GGA-PBEsol predicts that LiZnIn (C2/m) has a calculated density of 5.699 g/cc, an average nearest-neighbor distance of 2.687 Å, a lattice parameter a of 9.971 Å, a b lattice parameter of 4.557 Å, a cell length c of 5.942 Å and a lattice parameter β (conventional cell) of 126.1 °. r²SCAN gives CrCo<sub>2</sub>NiN (P4/mmm) (remark: doubtful) a volume of 10.5 Å³ per atom. GAM gives Mg2Ni2Si3 (C2/m) (at 2 GPa) a calculated E<sub>g</sub> of 0.00 eV. GGA-PBEsol predicts that Sr2BiSbO4BrCl (Pm) (at 4 GPa) has a volume of 19.9 Å³ per atom. GGA-PBEsol gives open-framework silicon (Si24) (Cmcm) a volume of 21.7 Å³ per atom. In experiments on Si (Fd-3m), the volume is 20.02 Å³/atom (298 K, diffraction). rev-vdW-DF2 predicts that BF<sub>2</sub> (P2<sub>1</sub>/c) (at 0.5 GPa) has a volume of 12.5 Å³ per atom. As measured, BF2 (P21/c) at ambient pressure has a volume of 14.07 Å³/atom (diffraction). MACE-MPA-0 (machine-learned potential) gives MgZnPI (Pmm2) a compression modulus of 32 GPa. HISS+SOC predicts that Sr<sub>2</sub>Cu<sub>2</sub>BiSb (P-4m2) (on the lattice of Ca2Cu2BiSb) has a DOS near E<sub>F</sub> (about ±0.4 eV) of 0.038 states/eV per atom. r2SCAN+D3(BJ) predicts that ZrSnSe<sub>2</sub>Te<sub>2</sub> (P2/m) has a compression modulus of 27 GPa. PET-OMat-S (machine-learned potential) gives Ti<sub>2</sub>Mo<sub>2</sub>N<sub>3</sub> (I4/mmm) a volume of 10.7 Å³ per atom. BLYP gives Mg<sub>4</sub>Zn<sub>3</sub>O<sub>7</sub> (R-3m) (R-3m order with 43% unlike pairs) a relative energy taking the R-3m atomic ordering with 14% unlike-species pairs as zero of -4.962 meV per atom. LAK gives Ti4FeRh (P4/mmm) (-1.5% uniaxial strain along [110], other dimensions held) a calculated E<sub>g</sub> of 0.00 eV. MACE-MPA-0 (machine-learned potential) predicts that Zn<sub>3</sub>MgO (Pm-3m) has a lowest optical-branch frequency at the BZ center (negative for an imaginary mode) of -136.7 cm-1. PET-OMat-S (machine-learned potential) gives Tl<sub>2</sub>GeTe (I-42d) a compression modulus of 28 GPa. HSE predicts that Sr2TeSe2 (I4/mmm) has an electron effective mass of 0.31 m_e. r²SCAN gives Ac2La4O8IBr (I4/mmm) an E<sub>f</sub> of -3.55 eV/atom. MS1 gives CoCu<sub>7</sub> (Fm-3m) (remark: not the ground state) a magnetic moment per atom of 0.23 Bohr magnetons per atom. optB88-vdW gives Ga3N2P (R32) a calculated E<sub>g</sub> of 1.67 eV. PET-OMAD-S (machine-learned potential) predicts that Ag<sub>4</sub>Al<sub>3</sub> (I4mm) (+1.2% biaxial strain in the (001) plane) has an energy difference ΔE with respect to the unstrained lattice of 1.719 meV per atom and an average in-plane stress (σ<sub>xx</sub> + σ<sub>yy</sub>)/2 (tensile > 0) of 1.380 GPa. GGA-PBEsol gives Zr<sub>2</sub>FeCo (P4/mmm) an E<sub>f</sub> of -0.28 eV/atom. M06-2X predicts that K2SI3Br3 (Fmm2) (+2.4% biaxial strain in the (001) plane) has a calculated direct band gap of 3.891 eV. GGA-PBEsol predicts that Nb<sub>4</sub>Mn<sub>3</sub>Fe (Pmmm) has a largest Mn–ligand distance in the first coordination shell of 2.626 Å. SevenNet-0 (machine-learned potential) gives Pd2Ni2SnGe (C2/m) a lowest optical-branch frequency at the BZ center (negative for an imaginary mode) of 54.15 cm-1. AM05 gives potassium hexafluorobromate (R-3m) a volume of 16.1 Å³ per atom. r²SCAN predicts that Ru<sub>3</sub>AgCu<sub>4</sub> (Cm) has a calculated density of 10.46 g/cc, an average nearest-neighbor distance of 2.520 Å, a lattice parameter a of 17.54 Å, a b lattice parameter of 2.637 Å, a cell length c of 4.578 Å and a lattice parameter β (conventional cell) of 94.01 °. DFT-LDA predicts that VCo<sub>4</sub>Al<sub>3</sub> (P4/mmm) has a DOS near E<sub>F</sub> (about ±0.2 eV) of 0.689 states/eV per atom and a largest atomic spin magnetic moment of 0.000 μ_B. AK13 predicts that ZnInAsSe (R3m) (remark: doubtful) has a one-third of the trace of the high-frequency dielectric tensor of 7.706 and a long-wavelength index of refraction (isotropic average) of 2.776. SOGGA gives InFeIr<sub>2</sub> (Fm-3m) a volume of 14.8 Å³ per atom. PET-OMat-S (machine-learned potential) gives AgScS<sub>2</sub> (P3m1) a compression modulus of 68 GPa. r2SCAN+D3(BJ) gives As<sub>4</sub>SO<sub>7</sub> (P-1) (at 3 GPa) an electron effective mass of 1.09 m_e. r²SCAN predicts that VFe2Ni3 (P4/mmm) (+2.4% biaxial strain in the (001) plane) has a magnetic moment per atom of 1.19 Bohr magnetons per atom. MACE-MPA-0 (machine-learned potential) predicts that Ir<sub>2</sub>Ni (P-3m1) (+0.75% biaxial strain in the (11-20) plane) has an energy difference ΔE with respect to the unstrained lattice of 2.668 meV per atom and an average in-plane stress (σ<sub>xx</sub> + σ<sub>yy</sub>)/2 (tensile > 0) of 4.174 GPa.